Computed values

Al4HfZrC5 (No. 160), (0001) plane strained biaxially by -3% | r²SCAN | DOS within ~0.4 eV of EF 0.148 states/eV per atom | E_strain 35.76 meV atom⁻¹ | average in-plane stress (tensile positive) -16.83 GPa
NaVO2 (No. 12), cell parameters taken from NaCrO2 | AM05 | DOS within ~0.4 eV of EF 0.661 states/eV per atom | maximum site-projected spin moment 1.549 Bohr magnetons; vs experimental value: unstrained NaVO2 (C2/m): ordered moment 0.98 μB (powder, for V)
Zr2TiN3 (No. 11), (010) plane strained biaxially by -2% | r²SCAN | DOS within ~0.4 eV of EF 0.339 states/eV per atom
Sn3Pb3C4Ge2 (No. 156), under 3 GPa pressure | r²SCAN | DOS within ~0.4 eV of EF 0.176 states/eV per atom
Li (Fm-3m) | PBEsol | DOS within ~0.4 eV of EF 0.477 states/eV per atom
Sn3V2S2Se8 (No. 156) | PBE+D3(BJ) | DOS within ~0.4 eV of EF 0.414 states/eV per atom | degree of spin polarisation around EF 71.02 % | maximum site-projected spin moment 1.308 Bohr magnetons
Mo3Si3C5 (Cm), on the lattice of Nb3Si3C5 | PBEsol | DOS within ~0.4 eV of EF 0.360 states/eV per atom
NbTi3O8 (No. 10), (010) plane strained biaxially by +2% | rSCAN (remark: doubtful) | DOS within ~0.4 eV of EF 0.289 states/eV per atom